K2NaIrH6 (Fm-3m, No. 225)
functional: DFT-LDA
static permittivity: 8.1

Rb2Li2PtO4 (C2/m, No. 12)
functional: r2SCAN meta-GGA
static permittivity: 9.8

K2PtTe2 (Cmc2_1, No. 36)
functional: r2SCAN meta-GGA
static permittivity: 9.8

carbon dioxide (C2, No. 5)
functional: r2SCAN meta-GGA
static permittivity: 5.5
experimental value: CO2 (Pa-3): static permittivity 2.12 (polycrystal, 96% dense, time-domain reflectometry)